DFT (PBEsol) run on orthorhombic Ca2 Sb1 Sn1 (#38) finished: density of states within about 0.2 eV of the Fermi level = 0.563 states/eV per atom, mean Fermi velocity = 4.812 10⁵ m/s
DFT (PBE) run on hexagonal Ba1 S6 Sr1 V2 (#187) finished: density of states within about 0.2 eV of the Fermi level = 0.695 states/eV per atom, spin polarisation near the Fermi level = 79.93 %, largest spin moment on one atom = 0.860 μB
WC run on orthorhombic O4 Ru1 Ta1 (#65) finished: density of states within about 0.2 eV of the Fermi level = 0.640 states/eV per atom, spin polarisation near the Fermi level = -20.33 %, largest spin moment on one atom = 0.222 μB
DFT (PBE) run on rhombohedral N3 Ta1 W2 (#155) finished: density of states within about 0.2 eV of the Fermi level = 0.461 states/eV per atom
LAK run on tetragonal Se5 V2 (#139), under 1.5 GPa pressure finished: density of states within about 0.2 eV of the Fermi level = 0.654 states/eV per atom
DFT (PBE) run on trigonal Co4 Ni1 Rh1 (#156), under 4 GPa pressure finished: density of states within about 0.2 eV of the Fermi level = 1.196 states/eV per atom, spin polarisation near the Fermi level = -47.85 %, largest spin moment on one atom = 1.703 μB
DFT (PBEsol) run on SrRuO3 (I4/mcm), -0.8% biaxial strain in the (100) plane finished: density of states within about 0.2 eV of the Fermi level = 0.534 states/eV per atom, spin polarisation near the Fermi level = -21.96 %, largest spin moment on one atom = 1.183 μB; vs experiment: unstrained SrRuO3 (Pnma): ordered moment 1.4 μB (for Ru, neutron powder diffraction)
DFT (PBE) run on tetragonal O6 Pb2 Ru1 Sn1 (#87) finished: density of states within about 0.2 eV of the Fermi level = 0.447 states/eV per atom, spin polarisation near the Fermi level = -94.78 %, largest spin moment on one atom = 1.357 μB
RPBE run on monoclinic Ni1 Si4 Ta3 (#6), under biaxial strain of -3% in the (001) plane (remark: doubtful: the average over energy may be far from the value at the Fermi level itself, and can even change the other way) finished: density of states within about 0.2 eV of the Fermi level = 0.391 states/eV per atom
DFT (r2SCAN) run on orthorhombic Cd3 S4 Sn1 (#65), in the unit cell of Cd3ZnS4 finished: density of states within about 0.2 eV of the Fermi level = 0.117 states/eV per atom
r2SCAN+rVV10 run on Ti3ZrN2 (Amm2), at 15 GPa finished: density of states within about 0.2 eV of the Fermi level = 0.426 states/eV per atom
DFT (r2SCAN) run on trigonal Au1 Cu1 Ni2 Sn2 (#164) finished: density of states within about 0.2 eV of the Fermi level = 0.300 states/eV per atom
MS2 run on K2NiF4-type Cs2AgF4 (#139) (remark: doubtful: a missing or small moment may come from starting with too little spin, or none) finished: density of states within about 0.2 eV of the Fermi level = 0.473 states/eV per atom
DFT (LDA) run on rhombohedral B3 C3 La1 (#160) finished: density of states within about 0.2 eV of the Fermi level = 0.221 states/eV per atom
DFT (PBE) run on orthorhombic Ge1 Ni2 Si1 (#25) finished: density of states within about 0.2 eV of the Fermi level = 0.310 states/eV per atom, mean Fermi velocity = 5.847 10⁵ m/s
r2SCAN+D3(BJ) run on TiSSe (P63mc) (remark: doubtful) finished: density of states within about 0.2 eV of the Fermi level = 0.137 states/eV per atom
LAK run on Ru2Cu3 (R-3m), -0.5% biaxial strain in the (0001) plane finished: density of states within about 0.2 eV of the Fermi level = 0.733 states/eV per atom
rSCAN run on CdRuP2 (R3m) (remark: doubtful: the average over energy may be far from the value at the Fermi level itself, and can even change the other way) finished: density of states within about 0.2 eV of the Fermi level = 0.781 states/eV per atom
DFT (LDA) run on hexagonal Se2 Sn1 (#194) finished: density of states within about 0.2 eV of the Fermi level = 0.422 states/eV per atom
DFT (PBE) run on trigonal Ge1 Pb1 Sn2 (#156) finished: density of states within about 0.2 eV of the Fermi level = 0.201 states/eV per atom, mean Fermi velocity = 4.061 10⁵ m/s
DFT (PBE) run on Mo1 Se2, nanosheet (remark: doubtful) finished: density of states within about 0.2 eV of the Fermi level = 0.471 states/eV per atom
DFT (PBE) run on tetragonal Li2 Nb1 S6 Ta1 (#83), under 6 GPa pressure finished: density of states within about 0.2 eV of the Fermi level = 0.196 states/eV per atom
DFT (PBE) run on Se4 Sn1 Ta1, nanosheet, uniaxial ε = +3% along the shortest lattice translation finished: density of states within about 0.2 eV of the Fermi level = 0.448 states/eV per atom, energy relative to the unstrained cell = 5.323 meV/atom, uniaxial stress, positive in tension = 1.300 N/m
PBEsol+SOC run on B2 LuIr (#221), (001) in-plane biaxial strain of +1%, no out-of-plane cell relaxation (remark: doubtful) finished: density of states within about 0.2 eV of the Fermi level = 0.206 states/eV per atom, mean Fermi velocity = 2.243 10⁵ m/s